Crystal  Symmetry  Functional  Lattice parameter along the a axis [Å]  Calculated density [g cm⁻³]  Mean nearest-neighbour distance [Å]  Mean bond length at the Nb site for 6-fold coordination [Å]  lab value
cubic perovskite SrNbO3  Pm-3m  PBEsol  4.015  5.863  2.174  2.007  a = 4.02 Å (cubic perovskite)